DFT results

Q: What does r2SCAN+rVV10 give for RbFeBeAs2 (Cmme)?
A: The magnetic moment per atom is 0.00 μB/atom.

Q: What does r2SCAN give for Os2TiGe (Fm-3m)?
A: The average volume per atom is 14.1 A^3/atom.

Q: What does r2SCAN+rVV10 give for ZrBr2 (R3m)?
A: The calculated density is 5.59 g/cm3 and the atomisation energy per atom is 4.50 eV atom⁻¹.
In experiments on ZrBr2 (phase not stated), the density is 5 g/cm³.

Q: What does PBE give for KTaF6 (Cmcm)?
A: The theoretical smallest direct band-gap energy E_g,dir is 6.52 eV.

Task: estimate the r2SCAN result for GdAuAl3 (P4/nmm).
Answer: theoretical band gap 0.00 eV

Q: What does r2SCAN linear response give for RuVO5 (C2/c) (transition: Néel)?
A: The Curie-Weiss temperature from linear response is -572 K.

Q: What does r2SCAN give for Mn2TaSn (Fm-3m)?
A: The maximum on-site magnetic moment is 3.35 Bohr magnetons, the saturation magnetic polarisation J_s is 0.96 T, the absolute value of the spin polarization at E_F is 24 % and the magnetic energy difference ΔE = E_other − E_FM (lowest-energy other order) is 115 meV per magnetic atom.

Q: What does r2SCAN give for LaNi2B3 (C2/m) (no spin)?
A: The formation energy per atom is -0.47 eV atom⁻¹.

Q: What does B3LYP give for ZnTaO3F (Pc)?
A: The magnetic moment per atom is 0.00 μB/atom.

Q: What does r2SCAN+rVV10 give for KMgBi (P4/nmm)?
A: The average volume per atom is 33.0 A^3/atom.

Task: estimate the r2SCAN result for LaPtAl (P21/m).
Answer: average volume per atom 21.9 A^3/atom

Task: estimate the r2SCAN result for SrCuIO6 (R3) (remark: the magnetic order is undecided).
Answer: magnetic moment per atom 0.00 μB/atom

Task: estimate the r2SCAN result for AgHgF4 (P4/mbm).
Answer: calculated density 7.61 g/cm3, formation energy with respect to competing phases 15 meV atom⁻¹ and atomisation energy per atom 2.60 eV atom⁻¹

Task: estimate the r2SCAN+rVV10 result for Tl2AgSbSe4 (I-42m).
Answer: calculated density 7.18 g/cm3, formation energy with respect to competing phases 23 meV atom⁻¹ and atomisation energy per atom 2.98 eV atom⁻¹

Task: estimate the r2SCAN+rVV10 result for BiSeBr (Pnma).
Answer: modulus of rigidity (G) 9 GPa and E 23 GPa

Task: estimate the r2SCAN+D4 result for Bi2Ir3AsS3 (C2).
Answer: average volume per atom 19.2 A^3/atom

Task: estimate the r2SCAN+rVV10 result for InSb (Pa-3).
Answer: magnetic moment per atom 0.00 μB/atom

Task: estimate the r2SCAN result for Li4CrMn2P3 (C2/m).
Answer: calculated density 3.15 g/cm3, formation energy with respect to competing phases 43 meV atom⁻¹ and atomisation energy per atom 3.31 eV atom⁻¹

Q: What does r2SCAN+U give for CoV2O6 (C2)?
A: The average volume per atom is 16.6 A^3/atom.
Experiment gives CoV2O6 (P-1) a volume of 11.04 Å³/atom (diffraction).

Task: estimate the LDA result for LaRh3B2 (P6/mmm) (compare: mixture).
Answer: LDA equilibrium volume 13.08 A^3/atom and formation energy in the local density approximation -0.694 eV atom⁻¹
In experiments on it, the volume is 13.63 Å³/atom (diffraction).

Q: What does r2SCAN+U give for ThVF6 (Fm-3m)?
A: The theoretical smallest direct band-gap energy E_g,dir is 2.48 eV.

Q: What does r2SCAN give for Cd3Sb5O14 (R-3m)?
A: The DOS at E_F is 0.076 per eV per atom.

Task: estimate the r2SCAN result for MgRhSi (P4/nmm).
Answer: calculated density 5.28 g/cm3, formation energy with respect to competing phases 79 meV atom⁻¹, atomisation energy per atom 4.61 eV atom⁻¹ and DOS at E_F 0.41 per eV per atom

Task: estimate the r2SCAN+rVV10 result for CaGa2As2 (R-3m).
Answer: calculated density 4.83 g/cm3, formation energy with respect to competing phases -22 meV atom⁻¹ and atomisation energy per atom 3.65 eV atom⁻¹
In the lab, CaGa2As2 (trigonal) shows a density of 4.793 g/cm³ (200 K, calculated from X-ray cell).